DFT results

Measurements on unstrained PbS (Fm-3m) find a bulk modulus of 58.6 GPa (295 K, Voigt-Reuss-Hill average of measured elastic constants). PBE gives PbS (space group Fm-3m) (on the lattice of PbSe) a bulk modulus B of 33 GPa.
PET-OMat-S (machine-learned potential) predicts that Mg3AsH3 (space group Pm-3m) has a bulk modulus B of 49 GPa.
PBEsol predicts that Mg2SSe (space group P-4m2) has a bulk modulus B of 52 GPa.
PET-MAD-S 1.6 (machine-learned potential) predicts that rhombohedral BeGeAs₂ (space group R3m, no. 160) has a bulk modulus B of 68 GPa.
Measurements on YB6 (Pm-3m) find a bulk modulus of 165.9 GPa (cubic CaB6-type, 300 K, synchrotron X-ray diffraction in diamond anvil cell). r2SCAN predicts that cubic YB₆ (yttrium hexaboride) (space group Pm-3m, no. 221) has a bulk modulus B of 179 GPa.
PET-OMat-S (machine-learned potential) predicts that orthorhombic NbOTe (space group Pmn2₁, no. 31) has a bulk modulus B of 92 GPa.
MACE-MPA-0 (machine-learned potential) gives monoclinic Sn₅CuO₆ (space group Cm, no. 8) a bulk modulus B of 28 GPa.
PET-OMAD-S (machine-learned potential) gives trigonal Ge₇C (space group P3m1, no. 156) a bulk modulus B of 75 GPa.